DFT results

Calculations on orthorhombic Pb4SSeTe2 [Pmm2] with r2SCAN yield a volume of 31.5 Å³/atom.
Calculations on CuTaAl6 [P4/mmm] with MS-PBEl yield a volume of 15.5 Å³/atom.
Calculations on tetragonal Mo2Nb2W [I4/mmm] with PET-OMat-S (machine-learned potential) yield a volume of 16.8 Å³/atom.
Calculations on hexagonal C8La [P6/mmm] with r2SCAN yield a volume of 11.3 Å³/atom.
With LDA, we obtain for tetragonal O2W [I4/mmm] a volume of 9.6 Å³/atom. Measurements on O2W (P21/c) find a volume of 11.09 Å³/atom (diffraction).
With HSE06, we obtain for orthorhombic AgY [Cmcm] a volume of 25.0 Å³/atom. Experiment gives AgY (Pm-3m) a volume of 23.52 Å³/atom (diffraction).
With GAM, we obtain for NiAs-type IrSn [P63/mmc] (at 3 GPa) a volume of 19.8 Å³/atom. As measured, IrSn (P63/mmc) at ambient pressure has a volume of 19.05 Å³/atom (diffraction).
Calculations on monoclinic MoNbV2 [C2] with PET-OMAD-S (machine-learned potential) yield a volume of 14.7 Å³/atom.
With PBEsol, we obtain for orthorhombic BaLiSScSe2 [Cmcm] a volume of 22.5 Å³/atom.
Calculations on orthorhombic Fe3OsRu2Ta3Zn3 [Imm2] with PET-OMat-S (machine-learned potential) yield a volume of 14.1 Å³/atom.
Calculations on orthorhombic As2Ga3InPSb [Pmm2] with r2SCAN yield a volume of 24.9 Å³/atom.
With r2SCAN, we obtain for monoclinic As2Bi3La6Sb [C2/m] (6 GPa) a volume of 31.3 Å³/atom.
Calculations on orthorhombic Pt2RhZn [Cmmm] (-3% equibiaxial strain in (001)) with HSEsol yield a volume of 13.5 Å³/atom.
Calculations on TlGaSSe [P63mc] (+2.4% biaxial strain in the (0001) plane) with PET-MAD-S 1.6+D3(BJ) (machine-learned potential) yield a volume of 26.7 Å³/atom.
Calculations on monoclinic LiTa2 [P2_1/m] (5 GPa) with HSE06 yield a volume of 16.8 Å³/atom.
With PBEsol, we obtain for antiperovskite OSnSr3 [Pm-3m] a volume of 26.4 Å³/atom.
With PET-OMat-S (machine-learned potential), we obtain for tetragonal Pd3Sc2Y [P4/mmm] a volume of 19.4 Å³/atom.
With HSE06, we obtain for SrYAuSe3 [Cmcm] a volume of 25.5 Å³/atom.
Calculations on trigonal Al2AsBi3In2 [P3m1] with PET-OMAD-S (machine-learned potential) yield a volume of 32.4 Å³/atom.
Calculations on tetragonal O2Ru [P4_2/mnm] (+1.5% equibiaxial strain in (110)) with GFN1-xTB (tight binding) yield a volume of 10.8 Å³/atom. Experimentally, unstrained O2Ru (P42/mnm) has a volume of 10.46 Å³/atom (diffraction).
Calculations on orthorhombic CoGe4Hf2TiV4 [Amm2] (5 GPa) with PET-OMat-S (machine-learned potential) yield a volume of 15.2 Å³/atom.
Calculations on monoclinic As2GaIn5Sb4 [C2] (+4.5% equibiaxial strain in (001)) with r2SCAN yield a volume of 33.5 Å³/atom.
With PBEsol, we obtain for tetragonal CoHf8RhZn2 [I4/mmm] a volume of 18.3 Å³/atom.
Calculations on rhombohedral Cu2InSn4 [R-3m] (-1% equibiaxial strain in (11-20)) with r2SCAN yield a volume of 22.8 Å³/atom.
Calculations on tetragonal Al2NiRh [P4/mmm] with optB86b-vdW yield a volume of 12.7 Å³/atom.
With LDA, we obtain for CsClF6 [R-3m] (+1% uniaxial strain along [11-20]) a volume of 16.0 Å³/atom.
Calculations on monoclinic Al5AsGaSb5 [Cm] with PBEsol yield a volume of 27.9 Å³/atom.
With HSE06, we obtain for tetragonal Mn2Sn [I4/mmm] (remark: doubtful: it relaxed to a cell whose proportions differ from the given one's by over 8%) a volume of 18.2 Å³/atom. As measured, Mn2Sn (P63/mmc) has a volume of 15.48 Å³/atom (diffraction).
With SCAN, we obtain for tetragonal InN4ScY2 [P4mm] (-1% equibiaxial strain in (001)) a volume of 13.2 Å³/atom.
Calculations on rhombohedral KO3Ta [R-3] with TM yield a volume of 15.2 Å³/atom. Experimentally, KO3Ta (Pm-3m) has a volume of 12.69 Å³/atom (298 K, diffraction).
With HSE06, we obtain for rock-salt SZn [Fm-3m] a volume of 16.4 Å³/atom. Experiment gives SZn (10-layer polytype, P63mc) a volume of 19.76 Å³/atom (diffraction).
Calculations on hexagonal BCl3 [P6_3/m] with r2SCAN+D3(BJ) yield a volume of 25.6 Å³/atom. In experiments on it, the volume is 26.21 Å³/atom (diffraction).